Simulation summary

Fe5Co2Ni3 in P2/m | LDA | volume per atom 10.5 A^3/atom
ordered Ga$_{0.5}$Al$_{0.5}$As in Pm | GFN1-xTB (tight binding) | volume per atom 22.8 A^3/atom
Ga$_{3}$Al$_{4}$P$_{2}$As$_{5}$ in Cm, biaxially strained by -3% in the (010) plane | GGA-PBEsol | volume per atom 21.2 A^3/atom
Ni$_{4}$AgCuSn$_{2}$ in P4/mmm, biaxially strained by -1% in the (100) plane | GGA-PBE | volume per atom 14.0 A^3/atom
Mo in Fm-3m | GGA-PBE | volume per atom 16.0 A^3/atom [expt.: Mo (Im-3m): volume = 15.57 Å³/atom (diffraction)]
Cu$_{2}$NiSn in Amm2, under uniaxial strain of +1.5% in the [100] direction | PET-OMAD-S (machine-learned potential) | volume per atom 13.3 A^3/atom [expt.: unstrained Cu2NiSn (Fm-3m): volume = 13.26 Å³/atom (diffraction)]
ZrW$_{3}$TiC$_{5}$ in R3m, biaxially strained by +1.2% in the (0001) plane | GGA-PBEsol | volume per atom 10.8 A^3/atom
SnW$_{2}$MoS$_{8}$ in P3m1, under uniaxial strain of -3% in the [11$\bar{2}$0] direction | PBE+D3(BJ) | volume per atom 18.1 A^3/atom
ordered Si$_{2.5}$Ge$_{0.5}$C$_{2}$ in I$\bar{4}$ | GGA-PBE | volume per atom 12.2 A^3/atom
CuAgInSn in P3m1, biaxially strained by +3% in the (10$\bar{1}$0) plane | GGA-PBEsol | volume per atom 21.3 A^3/atom
ordered Hg$_{0.5}$Zn$_{0.5}$Te in P3m1 | Stillinger-Weber (force field) | volume per atom 30.9 A^3/atom
Li$_{2}$MnNbO$_{4}$ in Imma, biaxially strained by -0.75% in the (010) plane | GGA-PBE | volume per atom 10.0 A^3/atom